According to LDA (VWN), 4H-cadmium iodide (P6_3mc) has a calculated VBM–CBM gap of 1.97 eV. When CdI2 (P63mc) is measured, the band gap is 3.2 eV (an indirect gap, at an unstated temperature, by optical absorption, on a single crystal).
At the DFT (LDA) level, a substitutional Hg impurity at the Al site (HgAl) (site 4 of 6) in Al6GaN7 (R3m) (doped with 16.7% mercury) shows a total magnetization of the cell of 0.900 μ_B and a max. atomic spin moment m_s of 0.736 μ_B.
At the DFT (LDA) level, MgLi2 (I4/mmm) (remark: doubtful: the cell and its end members may not have kept one structure) shows an enthalpy of mixing ΔH_mix with respect to pure P63/mmc magnesium and P63/mmc lithium of -51.02 meV atom⁻¹.
At the DFT (PBE) level, ZrHfGe2O8 (I-4) shows a length of lattice vector a of 4.911 Å and a cell parameter along the c axis of 10.65 Å.
At the PET-OMat-S (machine-learned potential) level, an ultrathin sheet of HgSbSe2S shows a mixing energy relative to isostructural HgSbS3 and HgSbSe3 sheets of 2.272 meV atom⁻¹.
According to DFT (PBEsol), Al3ScO6 (R3) has a static dielectric constant ε_0 of 12.9.
At the vdW-DF-cx level, a substitutional Sb impurity at the Ta site (SbTa) in NbTaSSe3 (P3m1) (1 in every 4 substituted) (remark: doubtful) shows an electronic density of states near the Fermi level (within about 0.4 eV) of 0.567 states/eV per atom.
According to PET-OMAD-S (machine-learned potential), ordered Hf0.4Ti0.6N (Immm) has a heat of formation of -1.93 eV per atom.